V3Au (Pm-3m): calculated and measured properties

### Lattice constant a
| source | value | notes |
|---|---|---|
| measured | 3.964 Å | diffraction |
| r2SCAN | 3.85 Å | calculated |

### Volume
| source | value | notes |
|---|---|---|
| measured | 15.57 Å³/atom | diffraction |
| LDA | 13.64 Å³/atom | calculated |
| PET-OMAD-S (machine-learned potential) | 13.92 Å³/atom | calculated |
| r2SCAN | 14.27 Å³/atom | calculated |
| PBEsol | 14.09 Å³/atom | calculated |